First-principles data

Formula & Symmetry & System & Functional & V/N [A^3/atom] & experiment \\
\hline
Ga2InP3 & Imm2 & +1% biaxial strain in the (001) plane & GGA-PBEsol & 21.9 & - \\
Co3Sn2S2 & R-3m & -2% biaxial strain in the (11-20) plane & DFT-LDA & 14.4 & unstrained Co3Sn2S2 (R-3m): volume 15.54 Å³/atom (diffraction) \\
Ni3FeAg4O8 & C2/m & - & PBE+U & 12.2 & - \\
CuSrOSe & Cmcm & - & GGA-PBEsol & 19.7 & - \\